According to PBE+SOC, an atomically thin sheet of Sc2SSeTe (remark: doubtful) has an E$_{vac}$ − E$_{CBM}$ of 4.49 eV.

According to MACE-MPA-0 (machine-learned potential), SnP$_2$ (Pa$\bar{3}$, no. 205) has a mean atomic volume of 21.4 Å³/atom.

At the PET-MAD-S 1.6 (machine-learned potential) level, Pb2SeTe (R-3m) (remark: without LO-TO splitting) shows a highest optical phonon frequency at Γ of 120 1/cm.

At the PBE level, CdBe$_4$S$_4$Te (R3m, no. 160) shows a calculated band gap of 0.00 eV.

According to PET-OMat-S (machine-learned potential), antiperovskite Co$_3$GaN has a Hill shear modulus of 84.08 GPa, a Hill Young's modulus E$_H$ of 219.4 GPa, a c$_{11}$ of 339.1 GPa, a c$_{12}$ of 111.4 GPa, a c$_{44}$ of 68.53 GPa and a Poisson's ratio (Hill) of 0.305.

According to HSE06, a sheet of MnPTe3 (remark: doubtful: this k-mesh is coarse for a metal) has a work function Φ of 4.89 eV.

At the r2SCAN level, Sc$_5$InN$_6$ (P2/m, no. 10) shows a bulk modulus B of 208 GPa.

According to PBE+D3(BJ), ZrNBr (Pmmn) (-0.8% biaxial strain in the (001) plane) has a mean atomic volume of 21.2 Å³/atom. In experiments on unstrained ZrNBr (Pmmn), the volume is 21.37 Å³/atom (diffraction).

At the PBE0@PBE level, Li2ZrF6 (P-31m) shows a calculated minimum direct energy gap of 10.44 eV.

According to mBJ, orthorhombic Hf2SrBaO6 (Imm2) (on the lattice of BaSrTi2O6) has a calculated minimum direct energy gap of 5.808 eV.

At the PBEsol level, La$_2$Pd$_2$GaAs (Imm2, no. 44) shows a mean atomic volume of 22.3 Å³/atom.

At the r2SCAN level, Ge$_3$In$_2$O$_6$ (I4/mmm, no. 139) shows a theoretical density of 5.700 g/cm³, a mean nearest-neighbour distance of 2.008 Å, a lattice constant a of 4.092 Å, a c of 18.91 Å and an average distance from the Ge site to its first coordination shell of 2.369 Å.

According to PET-OMAD-S (machine-learned potential), KScZr$_2$O$_6$ (Pmm2, no. 25) (at 3 GPa) has a mean atomic volume of 13.7 Å³/atom.

At the PBEsol level, A15 Nb3Al (Pm-3n) shows a mean atomic volume of 17.0 Å³/atom.

At the PBE+D3(BJ) level, SbBiSeTe$_2$ (R3m, no. 160) (remark: doubtful: the gap is so narrow that the bands may be crossed or inverted) shows a calculated band gap of 0.13 eV.

At the PBE level, Ni$_3$Si (Pm$\bar{3}$m, no. 221) (using the Ni$_3$Ge cell parameters) (remark: without LO-TO splitting) shows a highest optical phonon frequency at Γ of 276 1/cm.

According to PBE, BiNbSe4 (P-4m2) has a calculated band gap of 0.00 eV.

According to rev-vdW-DF2, CoGe (R-3m) (+1% biaxial strain in the (11-20) plane, other dimensions held) has a net magnetization of 0.12 μB per atom.

According to PBEsol, ScInGa2O6 (P-3m1) has a lattice constant a of 3.308 Å, a c of 11.87 Å, a theoretical density of 5.837 g/cm³ and a mean nearest-neighbour distance of 1.979 Å.

According to r2SCAN, monoclinic Cr$_3$Te$_4$ (ferromagnetic order) has a density of states within about 0.4 eV of the Fermi energy of 0.268 states/eV per atom, a spin polarization near the Fermi level of 90.00 % and a largest atomic spin magnetic moment of 3.425 μB. Measurements on Cr3Te4 (monoclinic, C2/m) find an ordered moment of 2.68 μB (single crystal, for Cr, 3 K, field-dependent magnetization M(H)).

At the PET-OMat-S (machine-learned potential) level, Nb$_2$S$_5$ (I4/mmm, no. 139) (at 7.5 GPa) shows a mean atomic volume of 26.6 Å³/atom.

At the LAK level, T-La$_2$CuO$_4$ (I4/mmm, no. 139) (biaxial ε$_∥$ = +3.6%, (110) plane) shows a density of states within about 0.2 eV of the Fermi energy of 0.123 states/eV per atom.

At the PBE level, Ru4Pt (P-3m1) (-3% biaxial strain in the (0001) plane, other dimensions held) shows a density of states within about 0.2 eV of the Fermi energy of 0.870 states/eV per atom, an E$_{strained}$ − E$_{unstrained}$ of 63.16 meV per atom and a half-trace of the in-plane stress tensor (compression negative) of -25.81 GPa.

According to PBEsol, Na$_2$ZnBr$_4$ (Pnma, no. 62) (biaxial ε$_∥$ = -0.8%, (001) plane) has a mean atomic volume of 29.1 Å³/atom. In experiments on unstrained Na2ZnBr4 (Pnma), the volume is 29.81 Å³/atom (diffraction).

According to PBEsol, rutile WO$_2$ has an E$_{form}$ of -2.02 eV/atom. Experimentally, WO2 (monoclinic, P21/c) has a formation enthalpy of -589.5 kJ/mol (298 K).

At the rigid-ion Morse (force field) level, Sn$_2$GeSiO$_8$ (Imm2, no. 44) (biaxial ε$_∥$ = -2.4%, (001) plane) shows a mean atomic volume of 10.1 Å³/atom.

At the PBE level, Mn$_2$GaAl$_2$Ge (P4mm, no. 99) (biaxial ε$_∥$ = -0.8%, (001) plane) shows a mean atomic volume of 14.9 Å³/atom.

According to HSE06, gamma-MgH2 (Pbcn) (+2% biaxial strain in the (001) plane) has a calculated band gap of 4.79 eV.

At the BLYP level, TiW2NbSi4 (Pmm2) (+2% uniaxial strain along [010]) (remark: doubtful: it relaxed to a cell whose proportions differ from the given one's by over 8%) shows a density of states within about 0.2 eV of the Fermi energy of 0.572 states/eV per atom, an E$_{strained}$ − E$_{unstrained}$ of 1.126 meV per atom and a σ$_{uniaxial}$ (tensile > 0) of 1.238 GPa.

According to PBE, Pb$_2$FeNbO$_6$ (P4/mmm, no. 123) (uniaxially strained by +1% along [001]) (remark: not the ground state) has a density of states within about 0.2 eV of the Fermi energy of 0.261 states/eV per atom, a spin polarization near the Fermi level of -51.81 %, a largest atomic spin magnetic moment of 3.496 μB, an E$_{strained}$ − E$_{unstrained}$ of 0.431 meV per atom and a σ$_{uniaxial}$ (tensile > 0) of 1.244 GPa. As measured, unstrained PbFe0.5Nb0.5O3 (alloy, rhombohedral perovskite, R3) has an ordered moment of 2.55 μB (polycrystal, for Fe, 4.2 K, neutron diffraction).

According to rev-vdW-DF2, OsRuB$_4$ (Pmm2, no. 25) (biaxial ε$_∥$ = -2%, (001) plane) has a density of states within about 0.2 eV of the Fermi energy of 0.213 states/eV per atom.

At the LDA level, theta-Al$_2$O$_3$ (C2/m, no. 12) (uniaxially strained by -0.8% along [010]) shows a calculated band gap of 4.81 eV. When unstrained Al2O3 (θ, C2/m) is measured, the band gap is 7.4 eV.